When a (110)-oriented surface of cadmium diarsenide (CdAs2) in C222_1, No. 20 is calculated with DFT (r2SCAN), the specific surface energy is 0.31 J m⁻².
When Sc2Ta2C3N in R-3m is calculated with DFT (r2SCAN), the intermediate-to-maximum principal plasma frequency ratio is 1, the total solar absorptance of a smooth, flat surface is 55 %, the daylight transmittance at a film thickness of 10 nm is 45 %, the plasmonic quality factor −ε1/ε2 at 633 nm is 0.00, the power reflection coefficient at 633 nm is 27 % and the absolute reflectance anisotropy between polarizations at 633 nm is 3 points.
We ran r²SCAN+rVV10 on cation-ordered rocksalt trilithium niobate and found that its V/N is 9.2 A^3/atom. As measured, it has a volume of 9.30 Å³/atom (295 K, diffraction).
We ran DFT (r2SCAN) on a (001)-oriented MnP-type platinum monogermanide surface and found that its specific surface energy is 1.10 J m⁻².
When intermetallic La6YCd in R32, No. 155 is calculated with DFT (r2SCAN), the ρ_calc is 6.23 g cm⁻³ and the cohesive energy (E_coh) is 3.66 eV per atom.
When KZnAlAs2 in P3m1 is calculated with r²SCAN+rVV10, the magnetic moment is 0.00 Bohr magnetons per atom.
We ran DFT (r2SCAN) on ScTeSe in P-1, No. 2 and found that its magnetic moment is 0.00 Bohr magnetons per atom.
When GeTa8TeO25 in I-4 is calculated with hybrid DFT (HSE06), the calculated band-gap energy is 3.62 eV.